HSE06 run on Mg2HgZnS4 (R3m) finished: computed largest spacing between adjacent energy levels near the Fermi level = 2.090 eV, computed HOMO-LUMO gap = 2.090 eV
HSE06+D3(BJ) run on MgC5P2H16O9Cl2 (P-1) finished: computed largest spacing between adjacent energy levels near the Fermi level = 6.282 eV, computed HOMO-LUMO gap = 6.282 eV
LDA run on Ga3Al4P6As (Cm), Si dopant on a Ga site (SiGa) (site 1 of 3), 1 in 9 finished: computed largest spacing between adjacent energy levels near the Fermi level = 1.331 eV, computed HOMO-LUMO gap = 0.000 eV
HSE06 run on Mn2InTaO6 (R3), S substituting for O (site 1 of 2), 1 in 24 finished: computed largest spacing between adjacent energy levels near the Fermi level = 2.937 eV, computed HOMO-LUMO gap = 2.937 eV, total spin moment per cell = 0.000 μB, maximum spin magnetic moment on a single atom = 4.378 μB
HSE06 run on ScCuSe2 (scandium copper selenide) (P2/m), Sb dopant on a Se site (SbSe) (next to 2 Cu and 3 Sc), 1 in 16 finished: computed largest spacing between adjacent energy levels near the Fermi level = 0.548 eV, computed HOMO-LUMO gap = 0.000 eV
HSE06 run on Cd5ZnS3Te3 (Cm), neutral Cd interstitial, 36-atom cell (remark: doubtful) finished: computed largest spacing between adjacent energy levels near the Fermi level = 0.477 eV, total spin moment per cell = 0.250 μB, maximum spin magnetic moment on a single atom = 0.054 μB
HSEsol run on sulphotsumoite (Bi3Te2S), Ni dopant on a Bi site (NiBi) (next to 3 S), 1 in 18 (remark: doubtful: the moment doesn't fit the electron count, so bands are partly filled on this k-mesh) finished: computed largest spacing between adjacent energy levels near the Fermi level = 0.266 eV, computed HOMO-LUMO gap = 0.000 eV, total spin moment per cell = 1.5 μB, maximum spin magnetic moment on a single atom = 1.504 μB
HSE06 run on Ba2CdZnO2S2 (P3m1), neutral S vacancy (VS) (next to 3 Zn), 32-atom cell finished: computed largest spacing between adjacent energy levels near the Fermi level = 2.223 eV, computed HOMO-LUMO gap = 2.223 eV
mBJ run on Mg3Al2GeO8 (Cm), neutral Al on the Mg site (AlMg) (site 3 of 3), 28-atom cell finished: computed largest spacing between adjacent energy levels near the Fermi level = 3.975 eV, computed HOMO-LUMO gap = 0.000 eV
r2SCANh run on In2Ga2Al3Sb7 (Imm2) finished: computed largest spacing between adjacent energy levels near the Fermi level = 1.299 eV, computed HOMO-LUMO gap = 1.299 eV
MVS run on LaOH (F-43m), F dopant on an O site (FO), 1 in 8 (remark: doubtful: the moment doesn't fit the electron count, so bands are partly filled on this k-mesh) finished: computed largest spacing between adjacent energy levels near the Fermi level = 3.961 eV, computed HOMO-LUMO gap = 0.000 eV
DD-r2SCANH run on Mg2CdZn3Te6 (P1), In substituting for Mg (site 2 of 2), 1 in 4 finished: computed largest spacing between adjacent energy levels near the Fermi level = 1.433 eV, computed HOMO-LUMO gap = 0.000 eV
PBEsol+D3(BJ) run on K2Hg2SO3Cl4 (P2_1/m), In dopant on a Hg site (InHg) (next to 2 Cl), 1 in 4 finished: computed largest spacing between adjacent energy levels near the Fermi level = 0.819 eV, computed HOMO-LUMO gap = 0.000 eV
r2SCAN run on LaTaN2O (Fmm2), As dopant on a N site (AsN) (6-fold site), 1 in 16 finished: computed largest spacing between adjacent energy levels near the Fermi level = 1.012 eV, computed HOMO-LUMO gap = 1.012 eV; vs lab value: undoped LaTaN2O (monoclinic perovskite, C2/m): band gap = 1.95 eV (powder, UV-vis diffuse reflectance)
HSE06 run on B1 AlN, Mo dopant on an Al site (MoAl), 1 in 27 finished: computed largest spacing between adjacent energy levels near the Fermi level = 2.639 eV, computed HOMO-LUMO gap = 2.639 eV, total spin moment per cell = 3 μB, maximum spin magnetic moment on a single atom = 1.769 μB; vs lab value: undoped AlN (2H, P63mc): band gap = 6.2 eV (300 K)
r2SCAN+rVV10 run on CdZn5S6 (R3), neutral S interstitial, 24-atom cell finished: computed largest spacing between adjacent energy levels near the Fermi level = 2.341 eV, computed HOMO-LUMO gap = 2.341 eV